Computed values

Q: What does GGA-PBE give for rock-salt MgO?
A: The atomic volume is 10 Å³ per atom.
In the lab, it shows a volume of 9.34 Å³/atom (diffraction).

Task: estimate the vdW-DF2 result for a (112̄0)-oriented rhombohedral Al₅As₃P₂ surface in R3m (4.0 Å film).
Answer: EA 3.5 eV

Task: estimate the GGA-PBEsol result for a (001)-oriented monoclinic O₄TiZr surface in P2/c (5.1 Å film).
Answer: surface energy per unit area 1.1 J/m²

Task: estimate the LDA result for monoclinic Hf₂SSe₃ in Pm.
Answer: electron effective mass m* 0.42 m₀